First-principles data

| formula | space group | system | method | remark | result | measured |
|---|---|---|---|---|---|---|
| Ta3Pt2Ni | P21/m | - | r2SCAN | - | Debye temperature derived from elastic moduli 255.3 K | - |
| monoclinic Al₂TaC₂ | C2/c | - | HSE12s | - | computed band-gap energy 0.0 eV | - |
| tetragonal CrPt₄Ag₃ | I4/mmm | - | PBEsol | - | theoretical density 15.74 g/cm3; average nearest-neighbour interatomic distance 2.733 angstrom; lattice parameter a 3.925 angstrom; c 15.83 angstrom; mean distance between the silver site and the 12 closest atoms 2.799 angstrom | - |
| rhombohedral tungsten trioxide | R3̄c | - | GW (G0W0@HSE06) | - | computed band-gap energy 1.9 eV | WO3 (P21/c): band gap 2.7 eV |
| trigonal CoPdAu₂In | P3m1 | -2% uniaxial strain along [0001] | r2SCAN | - | average Poisson strain 0.695 % | - |
| monoclinic MgVF₆ | C2/m | +2% biaxial strain in the (100) plane | r2SCAN | - | lattice parameter a 17.14 angstrom; unit-cell parameter b 5.556 angstrom; c 7.648 angstrom; theoretical density 2.884 g/cm3; average nearest-neighbour interatomic distance 1.827 angstrom; shortest F nearest-neighbour distance 1.758 angstrom | - |
| orthorhombic TiGa₂ | Cmmm | - | PBEsol | - | theoretical density 6.792 g/cm3; average nearest-neighbour interatomic distance 2.652 angstrom; lattice parameter a 3.846 angstrom; unit-cell parameter b 12.10 angstrom; c 3.936 angstrom; mean distance between the gallium site and the 12 closest atoms 2.786 angstrom | - |
| CaV2O6 | C2/m | -1.5% uniaxial strain along [010], other dimensions held | LDA | - | reciprocal of the direction-averaged inverse hole effective mass 3.052 m0 | - |
| orthorhombic B₃AlN₄ | Amm2 | - | r2SCAN | without LO-TO splitting | maximum zone-center phonon frequency (no LO-TO splitting) 1083 cm^-1 | - |
| Ba2Y2S5 | Ima2 | - | PET-OMAD-S (machine-learned potential) | - | bulk elastic modulus 47 GPa | - |
| MoRhCo6 | P4/mmm | - | PET-OMat-S (machine-learned potential) | - | bulk elastic modulus 161 GPa | - |
| ZrNbSi2Bi2 | P4mm | +2.4% uniaxial strain along [001] | HSE06 | - | electronic density of states near the Fermi level (within about 0.2 eV) 0.239 states/eV per atom | - |
| cubic germanium telluride | - | at 2 GPa | SCAN+rVV10 | - | atomic volume 25 Å³/atom | GeTe (Fm-3m) at ambient pressure: volume 26.81 Å³/atom (diffraction) |
| Ca5Bi2O2 | P4/mmm | - | PBEsol | - | optical transition energy (median) 3.484 eV | - |
| tetragonal SnGe₉Si₂ | P4̄m2 | - | GFN1-xTB (tight binding) | - | bulk elastic modulus 69 GPa | - |
| tetragonal MgY₂Ag | P4/mmm | - | PET-OMat-S (machine-learned potential) | - | elastic modulus C44 32.39 GPa; ν_VRH 0.286; v_L (polycrystal) 4.046 km s⁻¹; transverse acoustic velocity v_T in polycrystalline form 2.214 km s⁻¹; Debye temperature derived from elastic moduli 249.4 K | - |
| In3Al4AsBi6 | R3m | +1.6% uniaxial strain along [0001] | PET-OMat-S+D3(BJ) (machine-learned potential) | - | atomic volume 34 Å³/atom | - |
| orthorhombic Ba₂AuN | Cmcm | +2% biaxial strain in the (001) plane | MACE-MPA-0 (machine-learned potential) | - | atomic volume 29 Å³/atom | - |
| BaPd3Ni2 | P6/mmm | - | r2SCAN | - | atomic volume 18 Å³/atom | - |
| monoclinic C₆H₁₄N₂ | P2₁/c | +1.5% biaxial strain in the (001) plane | r2SCAN+D3(BJ) | - | reciprocal of the direction-averaged inverse hole effective mass 2.237 m0 | - |
| tetragonal Hf₂CrAg | P4/mmm | - | r2SCAN | - | heat of formation 0.1 eV per atom | - |
| tetragonal Gd₂MoO₂ | I4/mmm | - | PET-OMat-S (machine-learned potential) | - | atomic volume 22 Å³/atom | - |
| tetragonal Ca₂TiO₃F₂ | P4/nmm | - | r2SCAN | - | conduction-band effective mass 0.90 m0 | - |
| monoclinic Sc₈Cd₃Ag | C2/m | +2.25% shear strain between [010] and [100] | r2SCAN | - | electronic density of states near the Fermi level (within about 0.4 eV) 1.294 states/eV per atom; E(ε) − E(0) 1.322 meV per atom; shear stress σ_s 0.835 GPa | - |